DFT results

[PBEsol] cubic perovskite SrNbO3 (space group Pm-3m), -1% uniaxial strain along [001]: density = 5.884 g/cm³, mean distance to the nearest neighbour = 2.167 Å, shortest distance from Sr to its first shell of neighbours = 2.830 Å, longest distance from Sr to its first shell of neighbours = 2.847 Å, mean transverse strain = 0.212 %
[PBE+U] Ba3Ru2MnO9 (space group P63/mmc): formation energy = -2.4 eV/atom
[PBE] Ru2RhAgAl4 (space group R-3m, rhombohedral): formation energy = -0.6 eV/atom
[PBEsol] TiNi3 (space group Pm-3m, cubic), on the lattice of FeNi3: mean Fermi velocity = 2.622 10⁵ m/s, shear modulus (Hill average) = 127.4 GPa, Young's modulus (Hill average) = 331.6 GPa, elastic constant C11 = 399.1 GPa, elastic constant C12 = 217.7 GPa, elastic constant C44 = 160.0 GPa
[MACE-MPA-0 (machine-learned potential)] PbTiO2Te (space group P4/mmm, tetragonal): lowest optical phonon at the zone centre (negative if imaginary) = -465.1 cm⁻¹
[PBEsol] TaNbCo4 (space group R-3m, rhombohedral), spins alternating (11-20) planes: volume = 12 Å³/atom
[PBE0@PBE] Al4P3As (space group Cm, monoclinic), +3.6% biaxial strain in the (001) plane: calculated band gap = 2.5 eV
[PBE+D3(BJ)] SnGeGaSb3Te8 (space group Pm, monoclinic), +1.2% uniaxial strain along [010]: density of states within about 0.4 eV of the Fermi level = 0.408 states/eV per atom, uniaxial stress, positive in tension = 0.495 GPa
[PBEsol] Mg2STe (space group P4/mmm, tetragonal): volume = 22 Å³/atom
[r2SCAN] TaNb5C6 (space group P-6, hexagonal), -2% biaxial strain in the (0001) plane: lattice constant a = 5.205 Å, lattice constant c = 6.094 Å, density = 8.333 g/cm³, strain normal to the (0001) plane = 1.520 %
[PET-OMat-S (machine-learned potential)] IrCo6 (space group Cmcm, orthorhombic): lowest optical phonon at the zone centre (negative if imaginary) = -77.66 cm⁻¹
[PBE+U] CsKNiF4 (space group P4/mmm, tetragonal): largest spin moment on one atom = 1.830 μB
[PBE] AuCu2AsSe4 (space group P-42m, tetragonal), on the lattice of AuCu2AsS4: mean distance to the nearest neighbour = 2.327 Å, mean distance from the Se site to its 4 nearest neighbours = 2.360 Å
[PBE] ZrCo2NiGe4 (space group Pm): volume = 15 Å³/atom
[PBE] Ge9C (space group R3m): elastic constant C33 = 155.0 GPa, elastic constant C44 = 43.65 GPa, Poisson's ratio (Hill average) = 0.217, Vickers hardness (empirical estimate) = 6.977 GPa, longitudinal speed of sound in a polycrystal = 5.014 km/s, transverse speed of sound in a polycrystal = 3.016 km/s
[GW (G0W0@PBE)] In2AlAs3 (space group P3m1, trigonal), -3% uniaxial strain along [1-100]: calculated band gap = 0.7 eV
[MACE-MPA-0 (machine-learned potential)] NiPt6Si (space group P4/mmm): formation energy = -0.2 eV/atom
[r2SCAN] SnCdBi4Te8, sheet: mean distance to the nearest neighbour = 3.016 Å, height between the outermost atoms = 11.49 Å, lattice constant a = 4.438 Å, lattice constant b = 7.659 Å, mean distance from the Cd site to its 3 nearest neighbours = 2.761 Å
[r2SCAN] W3MoO12 (space group P4/mmm), +2.4% biaxial strain in the (110) plane, other dimensions held: mean distance to the nearest neighbour = 1.930 Å, shortest distance from W to its first shell of neighbours = 1.925 Å, longest distance from W to its first shell of neighbours = 1.948 Å
[r2SCAN] Cu2InGaO4 (space group P2/m, monoclinic): density = 6.325 g/cm³, mean distance to the nearest neighbour = 1.900 Å, lattice constant a = 5.469 Å, lattice constant b = 3.136 Å, lattice constant c = 6.043 Å, β of the conventional cell = 107.9 °
[r2SCAN] K3InCl6 (space group Fm-3m): density = 2.322 g/cm³, mean distance to the nearest neighbour = 2.814 Å, lattice constant a = 10.84 Å, mean distance from the In site to its 6 nearest neighbours = 2.509 Å
[PBEsol] In5P2As2Sb (space group Imm2, orthorhombic): volume = 28 Å³/atom
[PBEsol] MnTe (space group P63/mmc): volume = 21 Å³/atom [experiment: MnTe (Fm-3m): volume 26.73 Å³/atom (diffraction)]
[GW (G0W0@PBE)] PbSbAsO6 (space group P312, trigonal), +2% biaxial strain in the (0001) plane: calculated band gap = 3.2 eV
[PBEsol] HfZrO4 (HZO) (space group P-4m2, tetragonal): calculated band gap = 4.2 eV
[PET-OMat-S (machine-learned potential)] CaTiCo10 (space group P6/mmm, hexagonal): shear modulus (Hill average) = 30.64 GPa, Young's modulus (Hill average) = 85.62 GPa, elastic constant C11 = 163.6 GPa, elastic constant C12 = 140.7 GPa, elastic constant C13 = 95.01 GPa, elastic constant C33 = 271.3 GPa
[PBEsol] Cd4Te3S (space group Cm): volume = 32 Å³/atom
[r2SCAN] HfNBr (hafnium nitride bromide), two-dimensional (2D) nanosheet: electron affinity = 3.9 eV
[EAM (force field)] FeCo6Pt (space group P4/mmm, tetragonal): lowest optical phonon at the zone centre (negative if imaginary) = 113.5 cm⁻¹
[PBEsol] Mg2PdAl (space group F-43m): lowest optical phonon at the zone centre (negative if imaginary) = 117.7 cm⁻¹
[PET-MAD-S 1.6+D3(BJ) (machine-learned potential)] PtS2 (platinum disulfide) (space group P-3m1, trigonal) (remark: doubtful: it relaxed to a cell whose proportions differ from the given one's by over 8%): volume = 19 Å³/atom [experiment: volume 18.26 Å³/atom (diffraction)]
[optB88-vdW] Cd2SeTe (space group P-4m2, tetragonal): calculated band gap = 0.3 eV